Calculated properties

PBEsol+SOC run on YMn3Ni2 [P6/mmm] (remark: not the ground state) finished: net magnetic moment μ = 0.57 μ_B/atom
BLYP run on Sc4CoAg3 [P4/mmm], ε_[001] = +3.6%, uniaxial finished: net magnetic moment μ = 0.05 μ_B/atom
HSE06 run on Fe4Ge [I4/m], collinear up-up-down state finished: net magnetic moment μ = 0.68 μ_B/atom
r²SCAN run on SrNi3O4 [P4/mmm] finished: net magnetic moment μ = 0.30 μ_B/atom
r²SCAN+D3(BJ) run on W2VSe4Te2 [P3m1] finished: net magnetic moment μ = 0.11 μ_B/atom
r²SCAN run on CdMoF6 [R-3], +0.8% (0001) biaxial strain finished: net magnetic moment μ = 0.25 μ_B/atom
PBEsol run on Pt2Ni [Cmcm] finished: net magnetic moment μ = 0.41 μ_B/atom
r²SCAN run on α-NaFeO2 (remark: not the ground state) finished: net magnetic moment μ = 1.25 μ_B/atom [observed: saturation moment per atom 1.25 μB (in a saturating field, pulsed-field magnetization to 25 T)]
MGGAC run on MnFeCo2Ge2 [Pmc2_1] finished: net magnetic moment μ = 1.23 μ_B/atom
r²SCAN run on CrCo4Rh2Pd [P-4m2], in the unit cell of CrIr4Rh2Pd finished: net magnetic moment μ = 1.49 μ_B/atom
MS-PBEl run on MnFe2Al4 [R-3m] finished: net magnetic moment μ = 0.00 μ_B/atom
HSE06 run on FeRuZn6 [Cmcm], strained +1.5% in shear between [010] and [001] finished: net magnetic moment μ = 0.00 μ_B/atom
OFR2 run on Ti4CoAu [P4/mmm] finished: net magnetic moment μ = 0.08 μ_B/atom
HSE12s run on Fe3GaN [Cmcm] (remark: doubtful: it relaxed to a cell whose proportions differ from the given one's by over 8%) finished: net magnetic moment μ = 2.00 μ_B/atom
LDA run on Ni7Au2 [P-31m] finished: net magnetic moment μ = 0.42 μ_B/atom
HSE06 run on Fe8Li3ZnGe4 [I4/mmm] (remark: doubtful: the cell isn't fully relaxed) finished: net magnetic moment μ = 1.53 μ_B/atom
vdW-DF2 run on Cu4Co8Sn3Si [R-3m], at 2 GPa finished: net magnetic moment μ = 0.02 μ_B/atom
LDA run on MnAg2Sn [Fm-3m], on the lattice of MnPd2Sn finished: net magnetic moment μ = 0.94 μ_B/atom
HSE06 run on Co5GaC2 [Immm] finished: net magnetic moment μ = 0.23 μ_B/atom
MS-B86bl run on Ni3Co [P63/mmc], -2.4% biaxial strain in the (0001) plane (remark: doubtful: the cells may be in different spin or electronic states, so their differences needn't come from the stated change) finished: net magnetic moment μ = 0.94 μ_B/atom [observed: unstrained Ni3Co (Fm-3m): saturation moment per atom 0.9 μB (extrapolated to 0 K and infinite field, magnetic induction)]
LAK run on Fe2IrAl3 [P4/mmm] finished: net magnetic moment μ = 0.66 μ_B/atom
HSE06 run on Co7Ga [I4/mmm] finished: net magnetic moment μ = 1.56 μ_B/atom
AM05 run on SrCaFeGeO6 [F-43m] finished: net magnetic moment μ = 0.38 μ_B/atom
optB86b-vdW run on Ba2MnNiAs2N [P1], collinear up-up-down state finished: net magnetic moment μ = 0.07 μ_B/atom
PBEsol run on ordered Cr4In0.5Ga0.5 [P4/m], strained +1.5% in shear between [110] and [001] finished: net magnetic moment μ = 0.00 μ_B/atom
PBEsol run on K2AgMnBr6 [C2/m], alternating spin-up and spin-down (001) planes finished: net magnetic moment μ = 0.00 μ_B/atom
PBE+U run on Gd2Pt4Hg2As3 [I4_1/amd] finished: net magnetic moment μ = 1.29 μ_B/atom
MGGAC run on MnAu6Ag2 [C2/m], +1.2% (100) biaxial strain finished: net magnetic moment μ = 0.50 μ_B/atom
r²SCAN run on CrNi3Te4 [R3m], parallel spins finished: net magnetic moment μ = 0.19 μ_B/atom
PBEsol run on MoAg4 [I4/m] finished: net magnetic moment μ = 0.45 μ_B/atom
PBEsol run on Hf2Co3Fe [R-3m] finished: net magnetic moment μ = 0.51 μ_B/atom
PBEsol run on MnCoGe [P6_3/mmc] finished: net magnetic moment μ = 0.94 μ_B/atom [observed: saturation moment per atom 0.9267 μB (hexagonal Ni2In-type, literature measurement)]